crystal; space group; system; functional; remark; result; measured
amorphous InGaZnO4 of low density (4.75 g/cm³); -; "O atom (bonded to 1 In, 1 Ga and 2 Zn; 3.31 Å from the defect) at interstitial H (charge -1; as H on metal; nearest metals Ga at 1.7 Å, In at 2.0 Å, In at 2.4 Å, In at 3.2 Å and Ga at 3.4 Å)"; DFT-r2SCAN; "such values missed their lab check; a learned potential made the glass; usually not the lowest form at this charge"; "¹⁷O quadrupolar coupling constant C_Q -2.31 MHz; electric field gradient asymmetry parameter 0.83"; -
dissociative electron attachment to gas-phase ScCl₂(SH) forming SH⁻ and ScCl₂; -; -; B2GP-PLYP-D3(BJ)//ωB97X-D3(BJ); not checked against measurements; thermochemical threshold at 0 K 1.92 eV; -
osmium dioxide; No. 136; -; DFT-r2SCAN; -; "lattice constant a 4.467 Å; unit cell dimension c 3.192 Å"; a = 4.5, c = 3.184 Å
bare (110) face of molybdenum; -; "reaction SiH2(NEt2)2 → SiH(NEt2)2* + H* (SiH2(NEt2)2 = bis(diethylamino)silane) at a full inhibitor layer of butanethiol (bound by BuSH → C4H9S* + ½ H2; 5.9 per nm²), 1.54 nm² periodic slab, gas held at 10 Pa"; transition-state theory on r2SCAN+rVV10; "not checked against measurements; a surface atom is drawn up, over an unknown barrier; from a constrained structure, not a true saddle; the final products' energy is unknown; with estimated vibrations"; "log10 of the net rate per site in s⁻¹ at 150 °C, ignoring competing reactions -74.6; log10 of the net rate per site in s⁻¹ at 250 °C, ignoring competing reactions -60.9; log10 of the net rate per site in s⁻¹ at 350 °C, ignoring competing reactions -51.6"; -
gas-phase reaction Ru(C2H5)Cp(CO)2 + SiCl(OSiH3)3 → RuCpCl(CO)2 + Si(OSiH3)3(CH2CH3); -; "second reactant: a molecular model of a chloride; surface modeled: silica"; PBE0-D3(BJ)//ωB97X-D3(BJ); not checked against measurements; enthalpy of the singlet transition state for step 2 of 2 relative to the separated reactants at 298 K 124.2 kJ mol⁻¹; -
polar orthorhombic (Pca21) HfO2 with Ce on 6.25% of the cation sites; -; clamped to the polar phase's (111) plane at +2% biaxial strain, in its own lowest orientation, one quasi-random Hf30Ce2O64 cell; HSE06 on r2SCAN+rVV10 geometries; not checked against measurements; energy relative to the polar o-phase (Pca2_1) film 0.0 meV per formula unit; -
the reaction SiHCl2* → SiCl2* + H* on Co/Si-terminated CoSi(100); -; -; RPBE//rev-vdW-DF2; the top lies below the separated reactants or products; transition-state energy relative to the adsorbed reactant 0.19 eV; -
the gas-phase dissociative electron attachment e⁻ + TiCl3(NCO) → TiCl3 + NCO⁻; -; -; B2GP-PLYP-D3(BJ)//ωB97X-D3(BJ); not checked against measurements; thermochemical threshold at 0 K 0.71 eV; -
gaseous StBu; -; name: tert-butanethiyl radical; binary-encounter-Bethe (BEB) theory on Hartree-Fock orbitals with an ωB97M-V threshold; not checked against measurements; "electron-impact total ionization cross section (TICS) at 10 eV 0.149 Å²; electron-impact total ionization cross section (TICS) at 12 eV 0.585 Å²; electron-impact total ionization cross section (TICS) at 15 eV 1.82 Å²; electron-impact total ionization cross section (TICS) at 20 eV 4.90 Å²; electron-impact total ionization cross section (TICS) at 30 eV 9.49 Å²; electron-impact total ionization cross section (TICS) at 50 eV 13.2 Å²"; -
gas-phase EI fragmentation pathway WHF₂ + e⁻ → WHF + F⁺ + 2e⁻; -; -; B2GP-PLYP-D3(BJ)//ωB97X-D3(BJ); "not checked against measurements; a ground state's spin is unsure"; thermochemical threshold at 0 K 23.28 eV; -
CH₂ adsorbed on the (110) facet of Al₃Ti with Al as the terminating layer; -; -; rev-vdW-DF2; -; "d_min(C–Al), adsorbate C to surface Al 1.98 Å; d_min(C–Ti), adsorbate C to surface Ti 2.60 Å; longest C-H bond length in the adsorbate 1.13 Å"; -
AlN(0001) with θ(NH₂) = 0.75 and θ(NH₃) = 0.25 per top-layer Al atom; -; (benzene)(1,3-cyclohexadiene)ruthenium adsorbed, 1.00 nm² periodic slab model; rev-vdW-DF2//r2SCAN+rVV10; "not checked against measurements; the polar slab has an unscreened field"; adsorption energy of the intact molecule, negative when bound -0.53 eV; -
ZnO (0001) facet (wurtzite, fluorinated, bridging F density 5.6 nm⁻²) after an areal HF uptake of 0.9 nm⁻²; -; in-plane supercell area: 1.08 nm2; r2SCAN+rVV10; "a rebuilt layer, which a real surface needn't reach; the polar slab has an unscreened field"; "⟨q_Bader⟩ before modification, lifted surface O bonded to 1 added H -1.26 e; mean Bader charge after the modification, lifted surface O bonded to 1 H of the added atoms -1.23 e; avg. O–Zn backbond length, pre-modification (only bonds left intact, raised surface O with 1 added H attached) 1.993 Å; final mean length of the O–Zn back bonds that survive modification, for surface O lifted and bonded to 1 added H 2.052 Å"; -
the gas-phase dissociative electron attachment e⁻ + MnMe(CO)2 → MnMe(CO)⁻ + CO; -; -; B2GP-PLYP-D3(BJ)//ωB97X-D3(BJ); "not checked against measurements; spin-contaminated"; thermochemical threshold at 0 K 0.01 eV; -
gaseous RhF; -; name: rhodium monofluoride; ωB97X-D3(BJ); -; "Rh Hirshfeld charge 0.39 e; F Hirshfeld charge -0.39 e; Rh Hirshfeld spin population 1.86; F Hirshfeld spin population 0.14"; -
CoSi₂(111) without adsorbates, its outer trilayer consisting of one Co plane between two Si planes; -; "C atom (bonded to 2 H, N and C; one of 4 alike) of intact adsorbed Hf(NEtMe)4, adsorbed at an areal density of 0.91/nm²"; RPBE ΔSCF on r2SCAN+rVV10 geometries; "its lab check passed, but had no case like this; the hole is probably overscreened in this small cell; a charge-transfer final state, so the main line may lie higher"; C 1s binding energy (referenced to the Fermi level, calibrated to one measured line) 286.32 eV; -
α-cristobalite SiO2(101) with 4.9 single silanols per nm²; -; "reaction O-MoCl3(OH)* + H2O → O-MoCl2(OH)2* + HCl (co-reactant's ligand exchange; following O-H* + MoCl5 → O-MoCl4* + HCl and then O-MoCl4* + H2O → O-MoCl3(OH)* + HCl; the grafted Mo is bonded to one O of the surface), 1.63 nm² cell"; HSE06-D3(BJ)//r2SCAN+rVV10; not checked against measurements; "reactant adsorption energy (negative if bound) -0.98 eV; net reaction energy including product desorption, from separated reactants to separated products 0.28 eV; ΔE_rxn from the separated reactants to the separated products, at the most favourable site found 0.20 eV; ΔE_rxn from the separated reactants to the adsorbed products, prior to desorption -0.27 eV; desorption energy of the gaseous product 0.54 eV"; -
gas-phase dissociative ionization e⁻ + Sb(NMe2) → Sb⁺ + NMe2 + 2 e⁻; -; -; PBE0-D3(BJ)//ωB97X-D3(BJ); "not checked against measurements; a ground state's spin is unsure; an atom's spin-orbit lowering may be too small"; thermochemical threshold at 0 K 10.59 eV; -
2H-molybdenum diselenide; No. 194; N_Se center; r2SCAN+rVV10; -; "number of unpaired electrons in the 0 charge state 1; number of unpaired electrons in the -1 charge state 0.0; N local moment for q = 0 (PAW sphere) 0.15 Bohr magnetons"; -
reaction Ru(Me-amd)* + O* → Ru(CH3NC(CH3)NCH2)* + OH* on Ru(0001); -; Me-amd: N,N'-dimethylacetamidinate; harmonic transition-state theory on RPBE//rev-vdW-DF2; the barrier may be too low, as DFT didn't follow the whole path; "log10 of the forward rate constant in site⁻¹ s⁻¹ at 200 °C and unit coverages 4.6; log10 of the forward rate constant in site⁻¹ s⁻¹ at 300 °C and unit coverages 6.3; log10 of the forward rate constant in site⁻¹ s⁻¹ at 400 °C and unit coverages 7.6; log10(k_rev/s⁻¹) at 300 °C, per site at unit coverages 5.9"; -
loss of one H atom from adsorbed CH₃NH to the Co(0001) surface, leaving CH₂NH* and H*; -; -; rev-vdW-DF2; not checked against measurements; ΔE_rxn (species adsorbed separately) -0.15 eV; -
CCC(a) → C2(a) + C(a) on TiAl(110) (γ phase, Al-terminated); -; -; harmonic transition-state theory on r2SCAN+rVV10//rev-vdW-DF2; "the same calculation in rev-vdW-DF2 missed its lab check on barriers; the surface itself rearranges; a much lower path may exist; the slab's lower magnetic state isn't used"; "200 °C forward rate constant, log10(k/s⁻¹) -5.0; 300 °C forward rate constant, log10(k/s⁻¹) -1.8; 400 °C forward rate constant, log10(k/s⁻¹) 0.5; log10(k_rev/s⁻¹) at 300 °C, per site at unit coverages 1.9"; -
amorphous multicomponent oxide with In, Ga and Zn cations in a mole ratio of 1:2:1; -; "In atom (bonded to 6 O; 3.78 Å from the defect) at an O vacancy holding one H (charge -1; as H on metal; the missing O was bonded to 3 In and 1 Ga; nearest metals Ga at 2.3 Å, In at 2.3 Å, In at 2.4 Å, In at 2.5 Å and Zn at 3.1 Å)"; LAK on r2SCAN geometries; "such values missed their lab check, which had only other elements; a learned potential made the glass; it may ionize in a larger cell; metals trap two of the electrons, and in HSE06 such forms are almost never as stable as charge +1; includes a lasting rearrangement of the glass; the sign means little, as η is near 1"; ¹¹⁵In NQCC (C_Q) 213 MHz; -
anatase-type TiO₂ doped with 1 Ti-site Gd and 1 O-site F per 8 formula units; -; energetically most favorable arrangement found, stress-free monoclinic cell (Cm); DFT-PBEsol; not checked against measurements; "softest optical mode frequency at Γ (24 atoms per cell, LO-TO splitting not included) 36 1/cm; highest optic-mode wavenumber at the Brillouin-zone centre (cell of 24 atoms, LO–TO splitting omitted) 812 1/cm"; -